formula & symmetry & functional & result & experiment \\
\hline
orthorhombic AsLiNiO$_4$ & Imma, orthorhombic & DFT-r2SCAN & net magnetic moment 0.0 μB per atom & - \\
orthorhombic H$_3$LuNi & Cmcm, orthorhombic & DFT-r2SCAN & density 9.13 g/cm³; energy above competing phases -1 meV/atom; cohesive energy 3.75 eV/atom; states at Fermi level 0.23 per eV per atom & - \\
hexagonal Na$_3$BO$_3$ (trisodium borate) & P6$_3$/m, hexagonal & DFT-PBE & calculated band gap 2.6 eV & - \\
rhombohedral BBa$_3$Fe$_7$O$_{15}$ & R3, rhombohedral & DFT-r2SCAN & largest atomic moment 3.81 μB; magnetisation 0.16 T; lead of parallel spins over the best other order -398 meV per magnetic atom & - \\
PtRuSiS3 & P21 & DFT-r2SCAN & density 7.43 g/cm³; energy above competing phases 151 meV/atom; cohesive energy 4.87 eV/atom & - \\
rhombohedral NiPd & R$\bar{3}$m, rhombohedral & DFT-r2SCAN & density 10.44 g/cm³; energy above competing phases 49 meV/atom; cohesive energy 4.34 eV/atom; states at Fermi level 0.49 per eV per atom & - \\
monoclinic BErLa$_2$O$_6$ & C2/m, monoclinic & DFT-PBE & formation energy -3.2 eV per atom & - \\
rhombohedral F$_6$TiV & R$\bar{3}$, rhombohedral & r2SCAN+U & net magnetic moment 0.4 μB per atom & - \\
tetragonal LiMnO$_2$Rb & P$\bar{4}$m2, tetragonal & DFT-r2SCAN & density 3.67 g/cm³; energy above competing phases 42 meV/atom & - \\
ZnMoO4 & F-43m & DFT-r2SCAN & volume 25 Å³ per atom & ZnMoO4 (P-1): volume = 14.27 Å³/atom (diffraction) \\
PbMn15O16 & I-42m & r2SCAN+U & formation energy -1.9 eV per atom & - \\
trigonal GeO$_2$ (germanium oxide) & P$\bar{3}$m1, trigonal & r2SCAN+rVV10 & formation energy -1.7 eV per atom & GeO2 (phase not stated): formation enthalpy = -580 kJ/mol (298 K) \\
triclinic Ni$_7$O$_{11}$Ti$_2$ & P$\bar{1}$, triclinic & r2SCAN+U & formation energy -1.8 eV per atom & - \\
monoclinic As$_2$CsO$_8$Ru & C2/m, monoclinic & DFT-r2SCAN & volume 17 Å³ per atom & - \\
tetragonal ZnF$_2$ (zinc difluoride) & I$\bar{4}$2d, tetragonal & DFT-PBE & net magnetic moment 0.0 μB per atom & - \\
cubic HgNi & Pm$\bar{3}$m, cubic & DFT-r2SCAN & density 14.31 g/cm³; energy above competing phases 234 meV/atom; cohesive energy 2.33 eV/atom; states at Fermi level 0.58 per eV per atom & HgNi (AuCu (L1_0) type, P4/mmm): density = 15.4 g/cm³ (X-ray density, X-ray diffraction) \\